Relaxed structures from a DFT study of Rh on Te's site in TeO2 (P41212)

They can include metastable forms and reference structures, such as a clean host or a free molecule. Learned potentials proposed many of the starting structures, and made any amorphous part.

A periodic cell (O64RhTe31, atomic moments summing to 0.9 μB), relaxed in r2SCAN:
96
Lattice="0 9.6885 -7.7035 9.6885 0 -7.7035 -9.6885 0 -7.7035" pbc="T T T"
O -1.335 9.046 -20.739
O 1.06 7.939 -19.814
Te -0.185 9.562 -19.336
O -1.732 5.996 -18.734
O 4.105 8.435 -17.862
O -0.725 8.466 -17.896
Te -2.267 7.128 -17.328
Te 2.555 7.114 -17.335
O -3.545 5.51 -16.806
O 1.286 5.485 -16.803
O -1.109 6.629 -15.929
O 3.702 6.592 -15.936
Te -4.699 4.977 -15.424
Te 0.137 4.977 -15.403
O -8.258 8.378 -15.034
O -3.096 3.645 -14.908
O 1.674 3.606 -14.939
O 6.569 8.467 -14.924
O -3.07 8.543 -14.829
O 1.705 8.497 -14.845
O 0.698 1.135 -14.011
O -4.172 6.075 -13.992
O 0.689 6.058 -13.957
O 5.511 6.095 -13.976
Te -7.54 7.437 -13.559
Te 2.159 2.422 -13.545
Te -2.571 2.562 -13.462
Te 7.13 7.405 -13.467
Te -2.588 7.385 -13.416
Te 2.261 7.392 -13.425
O 3.536 4.136 -12.964
O -6.152 4.172 -12.969
O 3.545 9.017 -12.95
O -6.204 9.052 -13.015
O -1.359 4.225 -12.91
O -1.292 8.909 -12.751
O 1.031 3.002 -12.131
O -3.747 3.085 -12.087
O -3.797 7.887 -12.066
O 5.977 7.931 -12.068
O 5.988 3.053 -12.045
O 1.151 7.903 -11.974
Te -5.002 4.73 -11.593
Te -0.124 4.671 -11.562
Te 4.666 4.666 -11.584
Te -5.052 9.532 -11.597
Te 4.709 9.541 -11.562
Te 9.537 4.676 -11.528
Te -0.099 9.557 -11.444
O -6.53 1.245 -11.081
O -1.766 1.197 -11.089
O 3.07 1.157 -11.062
O -6.611 6.009 -11.072
O 3.091 5.991 -11.026
O -1.58 6.152 -10.957
O -5.486 3.643 -10.121
O -0.702 3.601 -10.124
O 4.155 3.563 -10.127
O 9.019 3.551 -10.099
O 4.134 8.457 -10.136
O -0.539 8.631 -9.805
Te 7.438 2.217 -9.588
Te -7.059 2.344 -9.645
Te -2.278 2.276 -9.631
Te 2.575 2.274 -9.63
Te 2.552 7.115 -9.618
Te -2.241 7.146 -9.509
O -8.309 0.658 -9.286
O -3.531 0.64 -9.11
O 1.294 0.64 -9.091
O 6.12 0.633 -9.123
O 1.258 5.511 -9.083
O -3.528 5.564 -9.09
O 8.598 1.609 -8.211
O -5.963 1.748 -8.231
O -1.132 1.746 -8.237
O 3.712 1.735 -8.224
O 3.702 6.593 -8.215
O -1.151 6.571 -8.091
Rh -9.457 0.173 -7.935
Te -4.671 0.128 -7.702
Te 0.144 0.134 -7.7
Te 4.984 0.12 -7.708
Te 0.139 4.933 -7.684
Te -4.688 4.99 -7.697
O 1.738 3.636 -7.21
O -3.095 3.681 -7.18
O 5.547 1.217 -6.288
O -4.178 1.265 -6.29
O 0.653 1.251 -6.271
O 0.674 5.99 -6.21
Te -2.574 2.55 -5.76
Te 2.266 2.534 -5.771
O -1.289 4.14 -5.228
O 1.143 3.073 -4.359
O -1.722 1.155 -3.336

A periodic cell (O64RhTe31, charge +2, atomic moments summing to 2.7 μB), relaxed in r2SCAN with forces of up to 0.13 eV/Å left:
96
Lattice="0 9.6885 -7.7035 9.6885 0 -7.7035 -9.6885 0 -7.7035" pbc="T T T"
O -1.376 9.059 -20.726
O 1.026 7.938 -19.856
Te 4.596 9.53 -19.327
Te -0.23 9.56 -19.314
O -1.757 5.995 -18.738
O -0.728 8.458 -17.879
O 4.066 8.456 -17.872
Te -2.285 7.117 -17.327
Te 2.539 7.122 -17.344
O -3.579 5.502 -16.842
O 1.279 5.486 -16.801
O -1.136 6.601 -15.919
O 3.697 6.611 -15.946
Te -4.713 4.959 -15.434
Te 0.127 5.013 -15.39
Te 4.983 5.014 -15.4
O -8.318 8.309 -15.125
O 1.718 3.635 -14.892
O -3.093 3.657 -14.933
O 1.703 8.538 -14.854
O 6.564 8.452 -14.939
O -3.094 8.561 -14.821
O 0.686 0.997 -14.195
O -4.181 6.063 -13.999
O 0.674 6.105 -13.954
O 5.482 6.1 -13.963
Te -7.573 7.412 -13.575
Te -2.588 2.589 -13.467
Te 7.117 7.408 -13.463
Te 2.336 2.632 -13.438
Te -2.625 7.384 -13.418
Te 2.255 7.441 -13.43
O -6.169 4.194 -12.984
O -6.254 9.047 -13.038
O 3.539 9.048 -12.955
O 3.552 4.13 -12.941
O -1.385 4.262 -12.907
O -1.294 8.887 -12.717
O 1.035 3.044 -12.152
O -3.771 3.111 -12.101
O -3.836 7.885 -12.075
O 5.958 7.925 -12.06
O 5.978 3.07 -12.04
O 1.16 7.955 -11.958
Te -5.009 4.776 -11.64
Te 4.717 9.54 -11.565
Te -0.171 4.73 -11.547
Te 4.723 4.686 -11.512
Te 9.517 4.666 -11.52
Te -0.115 9.566 -11.436
O -1.77 1.195 -11.073
O 3.047 1.2 -11.081
O -6.515 1.274 -11.065
O -6.625 6.016 -11.085
O 3.117 5.969 -11.036
O -1.614 6.179 -10.962
O 8.985 3.544 -10.092
O -0.717 3.616 -10.13
O 4.176 3.57 -10.113
O -5.473 3.683 -10.129
O 4.128 8.456 -10.143
Te -6.98 2.443 -9.672
O -0.537 8.707 -9.728
Te 7.402 2.211 -9.626
Te -2.289 2.285 -9.62
Te 2.543 2.263 -9.606
Te 2.57 7.102 -9.632
Te -2.305 7.126 -9.485
O -8.335 0.681 -9.289
O 6.106 0.626 -9.156
O -3.538 0.653 -9.107
O 1.268 0.668 -9.096
O 1.248 5.518 -9.088
O -3.552 5.568 -9.108
O 8.554 1.522 -8.266
O 3.698 1.728 -8.222
O -5.978 1.78 -8.233
O -1.14 1.768 -8.22
O 3.703 6.585 -8.221
O -1.184 6.555 -8.094
Te -4.678 0.14 -7.7
Te 4.984 0.128 -7.719
Te 0.127 0.151 -7.689
Te 0.126 4.924 -7.699
O 1.711 3.626 -7.209
O -3.119 3.699 -7.182
O 5.566 1.228 -6.306
O -4.212 1.287 -6.283
O 0.632 1.25 -6.238
O 0.661 5.985 -6.22
Te 2.246 2.534 -5.765
Te -2.584 2.563 -5.772
O -1.297 4.134 -5.23
O 1.143 3.074 -4.334
O -1.735 1.167 -3.382
Rh 0.229 0.136 -0.29

A periodic cell (O64RhTe31, charge +4, atomic moments summing to 2.7 μB), relaxed in r2SCAN with forces of up to 0.12 eV/Å left:
96
Lattice="0 9.6885 -7.7035 9.6885 0 -7.7035 -9.6885 0 -7.7035" pbc="T T T"
O -0.933 9.124 -20.769
O 1.224 7.901 -19.632
Te -0.025 9.555 -19.103
O -0.668 8.308 -17.857
O 4.133 8.313 -17.876
Te -2.269 7.068 -17.396
Te 2.557 7.066 -17.33
O 1.288 5.401 -16.85
O -1.209 6.437 -15.969
O 3.666 6.54 -15.904
Te 0.159 4.95 -15.41
Te 4.983 4.98 -15.369
Te -4.82 5.055 -15.376
O 6.719 8.613 -14.96
O -3.087 3.856 -14.911
O -3.03 8.576 -14.901
O 1.764 8.554 -14.888
O -1.506 1.636 -14.757
O 1.799 3.669 -14.775
O -8.314 8.614 -14.779
Rh -0.014 0.319 -14.646
O 0.643 6.132 -14.036
O -4.248 6.212 -14.01
O 5.542 6.23 -14.04
Te -2.637 2.634 -13.614
Te 7.108 7.38 -13.593
Te -2.572 7.386 -13.509
Te 2.297 7.392 -13.505
Te -7.512 7.457 -13.483
O 0.86 1.26 -13.386
Te 2.528 2.712 -13.344
O -1.079 3.721 -13.023
O -5.999 4.11 -12.986
O -1.171 8.921 -13.003
O -6.147 9.008 -13.006
O 3.591 8.971 -12.975
O 3.834 4.189 -12.927
O -3.657 7.935 -12.071
O 6.139 8.061 -12.127
O -3.501 3.005 -12.019
O 1.215 7.878 -12.035
O 1.453 3.271 -11.897
O 6.332 2.975 -11.825
Te -5.023 9.481 -11.556
Te -0.165 4.592 -11.538
Te -5.034 4.724 -11.521
Te -0.128 9.397 -11.514
Te 4.679 9.477 -11.526
Te 4.678 4.864 -11.342
O -1.82 5.791 -11.061
O 7.882 5.89 -11.086
O -1.686 1.043 -11.033
O 3.101 1.122 -10.983
O -6.585 5.89 -11.042
O 3.04 5.903 -10.983
O 8.91 3.449 -10.293
O -5.532 3.44 -10.169
O -0.681 8.189 -10.189
O 4.223 8.218 -10.204
Te 7.205 2.396 -10.119
O -0.592 3.433 -10.139
O 4.237 3.532 -10.108
Te -2.273 2.211 -9.653
Te -2.292 7.025 -9.689
Te -7.052 2.308 -9.614
Te 2.563 2.254 -9.575
Te 2.495 7.144 -9.62
O 6.05 0.692 -9.22
O 5.909 5.557 -9.175
O -3.622 0.667 -9.145
O 1.223 0.684 -9.083
O -3.654 5.407 -9.144
O 1.191 5.57 -9.148
O -9.208 0.909 -8.544
O -1.234 1.711 -8.152
O -1.272 6.484 -8.192
O 3.545 6.633 -8.151
O -6.077 1.674 -8.148
O 3.675 1.703 -8.142
Te -4.642 0.118 -7.659
Te 5.055 0.168 -7.744
Te 0.112 4.976 -7.699
Te 0.148 0.11 -7.634
O 1.762 3.698 -7.165
O -3.108 3.727 -7.045
O -4.111 1.298 -6.266
O 5.622 1.338 -6.287
O 0.611 6.106 -6.265
O 0.662 1.276 -6.237
Te -2.416 2.483 -5.853
Te 2.27 2.532 -5.788
O -1.146 4.102 -5.366
O 1.248 3.126 -4.309
Te -0.113 4.674 -3.902
O -1.79 0.984 -3.388
O 2.968 0.937 -3.141

A periodic cell (O64RhTe31, charge -4, atomic moments summing to 1 μB), relaxed in r2SCAN with forces of up to 0.14 eV/Å left:
96
Lattice="0 9.6885 -7.7035 9.6885 0 -7.7035 -9.6885 0 -7.7035" pbc="T T T"
O -1.364 8.983 -20.602
O 1.125 7.954 -19.831
Te -0.141 9.545 -19.313
Te 4.684 9.558 -19.257
O -1.694 5.989 -18.735
O -0.723 8.412 -17.851
O 4.163 8.409 -17.855
Te -2.255 7.156 -17.353
Te 2.534 7.117 -17.328
O -3.524 5.47 -16.789
O 1.235 5.543 -16.792
O -1.199 1.78 -15.855
O -1.162 6.65 -15.913
O 3.659 6.578 -15.914
Te 4.945 4.936 -15.396
Te -4.687 4.988 -15.404
Te 0.111 4.998 -15.37
O -7.902 8.461 -14.959
O -3.022 8.508 -14.891
O 1.754 8.521 -14.885
O 6.538 8.546 -14.859
O -3.1 3.711 -14.831
O 1.641 3.837 -14.743
O -4.2 6.146 -14.013
O 5.533 6.093 -14.033
O 0.59 6.193 -13.982
Te 1.956 2.283 -13.651
Te -2.535 2.54 -13.471
Te -7.407 7.404 -13.539
Te 2.277 7.379 -13.476
Te 7.117 7.397 -13.476
O 0.304 1.335 -13.444
Te -2.525 7.408 -13.45
O -1.187 4.088 -12.979
O 3.711 4.208 -13.048
O -6.129 9.034 -12.967
O 3.607 8.964 -13.004
O -6.108 4.123 -12.923
O -1.269 8.954 -12.944
O 6.031 3.043 -12.062
O 5.974 7.817 -12.059
O -3.697 7.978 -12.079
O -3.638 3.118 -12.04
O 1.207 7.938 -12.043
O 1.263 3.267 -11.933
Te 4.715 4.711 -11.615
Te 4.673 9.596 -11.569
Te -0.06 4.638 -11.55
Te -4.97 4.697 -11.491
Te -0.139 9.53 -11.49
O -6.397 1.252 -11.175
O -1.729 1.205 -11.063
O -1.872 5.98 -11.059
O 3.132 6.038 -11.06
O 3.072 1.123 -11.032
O -6.631 6.018 -11.042
O 4.136 3.566 -10.189
O -0.697 8.324 -10.186
O -0.72 3.603 -10.099
O 9.051 3.558 -10.139
O -5.491 3.679 -10.07
O 4.113 8.493 -10.129
Te 2.585 2.321 -9.666
Te -2.291 2.275 -9.631
Te 7.423 2.276 -9.565
Te -2.296 7.104 -9.636
Te 2.554 7.143 -9.63
Te -7.344 1.952 -9.513
O -3.469 0.574 -9.122
O 1.278 0.664 -9.093
O 6.084 0.666 -9.112
O -3.603 5.515 -9.08
O 1.298 5.466 -9.109
O -5.843 1.617 -8.365
O 3.732 6.581 -8.274
O -1.153 1.754 -8.217
O 3.702 1.773 -8.245
O -1.15 6.516 -8.246
Te -4.665 0.086 -7.742
Te 0.148 0.141 -7.699
Te 4.967 0.139 -7.695
Rh -8.908 0.768 -7.692
Te 0.138 4.959 -7.714
O -3.102 3.655 -7.183
O 1.774 3.688 -7.165
O -4.135 1.22 -6.321
O 0.666 1.265 -6.295
O 5.463 1.289 -6.289
O 0.663 6.069 -6.289
Te -2.562 2.519 -5.778
Te 2.327 2.573 -5.751
O -1.264 4.145 -5.25
O 1.148 3.062 -4.367
Te -0.118 4.679 -3.852
O -1.721 1.121 -3.277
O 1.386 0.305 -1.926

A periodic cell (O64RhTe31, charge -1), relaxed in r2SCAN:
96
Lattice="0 9.6885 -7.7035 9.6885 0 -7.7035 -9.6885 0 -7.7035" pbc="T T T"
O -1.121 9.101 -21.012
O 1.131 7.971 -19.811
Te -0.135 9.58 -19.431
O -0.784 8.421 -18.076
O 4.131 8.407 -17.874
Te -2.276 7.133 -17.399
Te 2.548 7.104 -17.342
O -3.566 5.518 -16.803
O 1.287 5.482 -16.804
O -1.098 6.659 -16.006
O 3.69 6.594 -15.928
Te -4.697 4.993 -15.405
Te 0.124 4.984 -15.413
Rh 0.115 0.143 -15.31
O -8.069 8.509 -14.957
O 6.556 8.502 -15.01
O 1.654 3.634 -14.907
O -3.104 3.69 -14.886
O -3.038 8.589 -14.861
O 1.716 8.527 -14.842
O -4.183 6.141 -14.012
O 0.652 6.1 -13.986
O 5.551 6.134 -14.011
O 0.648 1.282 -13.829
Te -7.474 7.43 -13.555
Te 7.139 7.433 -13.573
Te -2.559 2.539 -13.495
Te 2.2 2.471 -13.515
Te -2.561 7.415 -13.467
Te 2.255 7.386 -13.448
O -6.135 4.137 -12.965
O -1.25 4.143 -12.968
O 3.609 4.208 -13.007
O -6.14 9.021 -13.011
O 3.581 8.977 -12.975
O -1.256 8.934 -12.83
O -3.699 3.087 -12.094
O 5.995 3.065 -12.056
O -3.719 7.928 -12.072
O 6.115 8.079 -12.137
O 1.194 3.097 -12.034
O 1.171 7.894 -11.989
Te -0.123 4.679 -11.561
Te 4.686 4.687 -11.569
Te -5.017 9.533 -11.583
Te 4.66 9.573 -11.552
Te -5.005 4.664 -11.527
Te 9.526 4.659 -11.527
Te -0.133 9.528 -11.425
O -1.801 1.163 -11.157
O 3.072 1.134 -11.054
O 7.901 5.932 -11.062
O -6.627 5.991 -11.058
O -1.69 6.036 -11.032
O 3.075 5.966 -11.02
O 4.147 3.542 -10.159
O -0.696 3.561 -10.158
O 4.194 8.368 -10.182
O 9.033 3.531 -10.098
O -5.51 3.56 -10.13
O -0.638 8.445 -9.945
Te -2.303 2.252 -9.696
Te -7.292 2.138 -9.573
Te 2.558 2.276 -9.648
Te -2.276 7.129 -9.611
Te 2.544 7.128 -9.633
Te 7.428 2.194 -9.534
O -3.631 0.673 -9.156
O 6.023 0.657 -9.176
O 1.28 0.633 -9.114
O -3.581 5.515 -9.123
O 1.22 5.535 -9.104
O -1.184 1.696 -8.291
O -6.101 1.629 -8.19
O 3.67 1.75 -8.213
O -1.215 6.55 -8.16
O 3.663 6.595 -8.216
O 8.44 1.61 -8.078
Te -4.716 0.123 -7.711
Te 0.136 0.138 -7.708
Te 4.939 0.129 -7.726
Te -4.704 4.984 -7.706
Te 0.119 4.96 -7.69
O -3.094 3.692 -7.185
O 1.745 3.696 -7.189
O 5.519 1.234 -6.319
O -4.21 1.285 -6.323
O 0.622 1.291 -6.314
O 0.629 6.067 -6.254
Te -2.586 2.547 -5.777
Te 2.275 2.571 -5.769
O -1.272 4.111 -5.247
O 1.14 3.069 -4.353
O -1.728 1.099 -3.277
O 3.013 1.076 -3.323
O 1.158 0.67 -1.475

A periodic cell (O64RhTe31, charge -1), relaxed in r2SCAN:
96
Lattice="0 9.6885 -7.7035 9.6885 0 -7.7035 -9.6885 0 -7.7035" pbc="T T T"
O -1.088 9.114 -21.029
O 1.149 7.973 -19.799
Te -0.124 9.583 -19.424
O -0.782 8.41 -18.089
O 4.145 8.405 -17.871
Te -2.281 7.125 -17.402
Te 2.55 7.107 -17.344
O -3.576 5.522 -16.804
O 1.282 5.493 -16.812
O -1.109 6.649 -16.006
O 3.685 6.593 -15.924
Te -4.698 4.992 -15.398
Te 0.131 4.988 -15.413
Te 4.985 4.989 -15.407
Rh 0.12 0.158 -15.264
O 6.565 8.514 -15.014
O -3.1 3.699 -14.883
O 1.68 3.664 -14.9
O -8.051 8.538 -14.931
O 1.729 8.536 -14.856
O -3.047 8.582 -14.874
O -4.178 6.145 -14.01
O 0.652 6.118 -13.996
O 5.56 6.145 -14.015
O 0.632 1.332 -13.809
Te 7.146 7.44 -13.584
Te -2.553 2.54 -13.497
Te 2.213 2.493 -13.508
Te -7.46 7.436 -13.547
Te -2.558 7.42 -13.477
Te 2.263 7.391 -13.461
O -6.127 4.141 -12.971
O -1.236 4.14 -12.973
O 3.62 4.209 -13.005
O -6.125 9.019 -13.004
O 3.591 8.981 -12.981
O -1.246 8.955 -12.865
O -3.69 3.091 -12.092
O 6.002 3.072 -12.053
O -3.701 7.94 -12.072
O 6.134 8.098 -12.146
O 1.216 3.123 -12.022
O 1.176 7.904 -12.01
Te -0.127 4.687 -11.555
Te 4.692 4.687 -11.562
Te -5.008 9.538 -11.574
Te 4.66 9.576 -11.55
Te -5.001 4.661 -11.526
Te 9.53 4.657 -11.525
Te -0.133 9.525 -11.442
O -1.792 1.16 -11.153
O 7.895 5.913 -11.057
O -6.623 5.993 -11.057
O 3.073 1.132 -11.05
O -1.719 6.008 -11.036
O 3.072 5.961 -11.02
O 4.152 3.54 -10.156
O -0.685 3.556 -10.156
O 4.205 8.355 -10.192
O 9.047 3.518 -10.1
O -5.518 3.551 -10.138
O -0.638 8.403 -10
Te -2.298 2.252 -9.697
Te -7.299 2.13 -9.57
Te 2.554 2.276 -9.647
Te -2.278 7.128 -9.624
Te 2.548 7.127 -9.635
Te 7.433 2.189 -9.531
O -3.632 0.678 -9.156
O 6.016 0.666 -9.177
O 1.268 0.642 -9.122
O -3.587 5.517 -9.123
O 1.221 5.542 -9.107
O -1.187 1.697 -8.283
O -6.098 1.636 -8.188
O 3.659 1.745 -8.209
O -1.216 6.558 -8.169
O 3.66 6.595 -8.213
O 8.425 1.607 -8.06
Te -4.718 0.128 -7.712
Te 0.136 0.139 -7.708
Te 4.938 0.132 -7.723
Te 0.121 4.971 -7.689
O -3.094 3.696 -7.183
O 1.744 3.701 -7.19
O 5.518 1.246 -6.322
O -4.204 1.285 -6.321
O 0.632 1.291 -6.317
O 0.632 6.085 -6.262
Te -2.582 2.551 -5.777
Te 2.278 2.574 -5.774
O -1.262 4.111 -5.252
O 1.147 3.072 -4.356
O -1.731 1.086 -3.27
O 3.005 1.059 -3.314
O 1.141 0.677 -1.454

A periodic cell (O64RhTe31, charge +1, atomic moments summing to 1.9 μB), relaxed in r2SCAN with forces of up to 0.13 eV/Å left:
96
Lattice="0 9.6885 -7.7035 9.6885 0 -7.7035 -9.6885 0 -7.7035" pbc="T T T"
O -1.212 9.073 -20.862
O 1.125 7.975 -19.822
Te -0.15 9.566 -19.358
O -1.758 5.976 -18.747
O -0.708 8.441 -17.955
O 4.132 8.454 -17.854
Te -2.266 7.127 -17.35
Te 2.575 7.128 -17.334
O -3.565 5.533 -16.823
O 1.312 5.501 -16.797
O -1.104 6.62 -15.948
O 3.719 6.615 -15.925
Te -4.69 4.993 -15.408
Te 0.149 5.014 -15.399
O -8.056 8.508 -15.013
O 6.587 8.496 -14.96
O -3.08 3.688 -14.906
O 1.744 3.665 -14.871
O 1.742 8.549 -14.862
O -3.06 8.577 -14.844
O 0.665 1.139 -14.005
O -4.15 6.109 -13.989
O 0.682 6.125 -13.973
O 5.541 6.127 -13.976
Te -7.471 7.454 -13.558
Te -2.557 2.582 -13.473
Te 7.158 7.429 -13.514
Te 2.377 2.644 -13.432
Te -2.565 7.415 -13.44
Te 2.272 7.432 -13.442
O -6.11 4.199 -12.988
O 3.583 9.025 -12.955
O -6.151 9.055 -13.002
O -1.293 4.223 -12.94
O 3.593 4.166 -12.943
O -1.266 8.959 -12.795
O -3.711 3.123 -12.082
O 1.141 3.084 -12.094
O 6.004 3.099 -12.051
O -3.746 7.913 -12.062
O 6.067 8.011 -12.086
O 1.169 7.935 -11.99
Te -4.978 4.75 -11.598
Te -5.007 9.547 -11.584
Te 4.728 9.557 -11.556
Te -0.135 4.732 -11.548
Te 4.75 4.71 -11.507
Te 9.549 4.689 -11.526
Te -0.116 9.555 -11.428
O -1.751 1.175 -11.1
O 3.112 1.211 -11.063
O -6.585 6.01 -11.057
O -6.58 1.179 -11.029
O 3.132 5.981 -11.029
O -1.639 6.123 -11.007
O -5.503 3.61 -10.151
O 4.201 8.419 -10.153
O -0.683 3.604 -10.144
O 4.206 3.59 -10.108
O 9.041 3.564 -10.101
O -0.597 8.552 -9.863
Te -2.263 2.275 -9.652
Te -7.035 2.38 -9.663
Te 7.451 2.228 -9.565
Te 2.568 2.284 -9.615
Te 2.583 7.127 -9.631
Te -2.256 7.167 -9.559
O -8.484 0.685 -9.182
O -3.548 0.672 -9.12
O 1.295 0.674 -9.115
O 6.097 0.671 -9.145
O 1.259 5.547 -9.107
O -3.544 5.555 -9.126
O -6.003 1.745 -8.23
O -1.132 1.752 -8.24
O 3.697 1.753 -8.203
O 3.703 6.601 -8.21
O 8.531 1.625 -8.145
O -1.178 6.586 -8.132
Rh -9.47 0.2 -7.753
Te -4.668 0.143 -7.701
Te 4.991 0.145 -7.712
Te 0.162 0.162 -7.7
Te -4.665 5.024 -7.705
Te 0.147 4.979 -7.696
O -3.077 3.711 -7.186
O 1.751 3.683 -7.198
O 5.565 1.248 -6.296
O -4.182 1.304 -6.3
O 0.671 1.286 -6.277
O 0.679 6.084 -6.263
Te -2.561 2.575 -5.771
Te 2.28 2.562 -5.78
O -1.249 4.146 -5.247
O 1.192 3.105 -4.339
O -1.705 1.152 -3.309

A periodic cell (O32RhTe15, charge +1, atomic moments summing to 1.9 μB), relaxed in r2SCAN with forces of up to 0.26 eV/Å left:
48
Lattice="-9.6885 0 0 0 -9.6885 0 -4.8443 -4.8443 7.7035" pbc="T T T"
Rh -9.381 -9.33 0.03
O -7.99 -6.007 0.546
O -3.098 -5.985 0.493
O -3.164 -1.152 0.482
O -8.165 -1.099 0.475
O -4.179 -8.389 1.397
O -4.157 -3.556 1.422
O -9.032 -3.542 1.407
O -9.049 -8.429 1.565
Te -2.581 -7.104 1.918
Te -7.495 -2.22 1.889
Te -2.574 -2.244 1.901
Te -7.325 -7.019 1.982
O -10.947 -10.293 2.336
O -6.148 -10.34 2.425
O -10.953 -5.509 2.431
O -6.1 -5.458 2.444
O -8.567 -11.399 3.34
O -3.667 -11.392 3.338
O -3.708 -6.574 3.332
O -8.496 -6.554 3.377
Te -9.861 -9.774 3.785
Te -5.021 -9.83 3.854
Te -9.853 -4.965 3.851
Te -4.964 -4.982 3.892
O -11.466 -8.517 4.337
O -11.475 -3.668 4.342
O -6.608 -8.52 4.368
O -6.588 -3.697 4.363
O -10.377 -10.924 5.206
O -5.514 -10.983 5.277
O -10.379 -6.097 5.257
O -5.503 -6.114 5.288
Te -11.92 -12.144 5.711
Te -7.097 -12.306 5.808
Te -11.98 -7.393 5.761
Te -7.136 -7.384 5.779
O -13.334 -4.167 6.197
O -13.279 -8.99 6.283
O -8.445 -8.972 6.272
O -8.435 -4.157 6.275
O -10.881 -12.777 7.143
O -6.037 -7.955 7.207
O -10.875 -7.913 7.194
O -6.007 -12.981 7.252
Te -9.558 -14.375 7.7
Te -14.419 -9.51 7.689
Te -9.542 -9.507 7.701

A periodic cell (O64RhTe31, charge -2, atomic moments summing to 0.9 μB), relaxed in r2SCAN:
96
Lattice="0 9.6885 -7.7035 9.6885 0 -7.7035 -9.6885 0 -7.7035" pbc="T T T"
O -1.364 9 -20.629
O 1.107 7.981 -19.818
Te -0.171 9.558 -19.287
Te 4.683 9.554 -19.249
O -1.724 5.986 -18.731
O -0.715 8.417 -17.846
O 4.137 8.422 -17.845
Te -2.268 7.138 -17.331
Te 2.53 7.099 -17.324
O -3.559 5.499 -16.799
O 1.269 5.485 -16.772
O -1.155 6.621 -15.908
O 3.67 6.583 -15.918
O -1.076 1.758 -15.845
Te -4.7 4.989 -15.404
Te 0.105 4.952 -15.383
Te 4.952 4.952 -15.402
O -7.931 8.597 -14.965
O -3.106 3.674 -14.859
O -3.072 8.531 -14.896
O 1.721 8.496 -14.882
O 6.545 8.5 -14.873
O 1.567 3.599 -14.817
O -4.189 6.127 -14.004
O 0.656 6.085 -13.976
O 5.504 6.077 -13.998
O 0.49 1.257 -13.576
Te -7.457 7.486 -13.553
Te -2.564 2.529 -13.464
Te -2.558 7.418 -13.472
Te 2.275 7.362 -13.481
Te 7.118 7.391 -13.464
Te 2.052 2.407 -13.419
O -6.125 4.149 -12.96
O -1.227 4.109 -12.952
O 3.582 4.14 -12.983
O -1.277 8.977 -12.955
O 3.596 8.964 -13.002
O -6.136 9.059 -12.963
O -3.685 3.093 -12.054
O 5.995 3.055 -12.05
O 1.179 7.904 -12.054
O -3.711 7.964 -12.074
O 5.966 7.862 -12.05
O 1.208 3.178 -11.896
Te 4.67 4.681 -11.588
Te 4.702 9.53 -11.584
Te -5.015 4.677 -11.513
Te -0.161 4.705 -11.516
Te -0.134 9.518 -11.519
O -6.501 1.224 -11.204
O -6.636 6.006 -11.051
O -1.784 1.19 -11.047
O 3.068 1.158 -11.033
O -1.823 5.976 -11.049
O 3.093 6.015 -11.045
O -0.693 8.338 -10.167
O -5.557 3.595 -10.113
O -0.729 3.607 -10.092
O 4.141 3.574 -10.138
O 9.055 3.562 -10.136
O 4.105 8.473 -10.143
Te -7.278 2.055 -9.677
Te -2.328 2.279 -9.616
Te 2.563 2.301 -9.618
Te -2.297 7.123 -9.631
Te 2.527 7.132 -9.631
Te 7.491 2.234 -9.545
O 6.132 0.648 -9.081
O -3.597 0.655 -9.12
O 1.273 0.666 -9.091
O -3.608 5.504 -9.1
O 1.247 5.499 -9.122
O -6.076 1.583 -8.282
O -1.188 1.727 -8.218
O 3.702 1.743 -8.221
O -1.186 6.55 -8.224
O 3.677 6.587 -8.24
Te -4.737 0.108 -7.717
Te 0.133 0.136 -7.699
Te 4.98 0.12 -7.692
Rh -9.308 0.373 -7.7
Te 0.118 4.98 -7.704
O -3.112 3.667 -7.18
O 1.739 3.698 -7.179
O 5.496 1.245 -6.271
O -4.203 1.264 -6.322
O 0.665 1.269 -6.301
O 0.649 6.126 -6.311
Te -2.594 2.531 -5.77
Te 2.296 2.565 -5.777
O -1.275 4.143 -5.252
O 1.148 3.07 -4.366
Te -0.138 4.688 -3.854
O -1.709 1.117 -3.287
O 1.284 0.478 -1.814
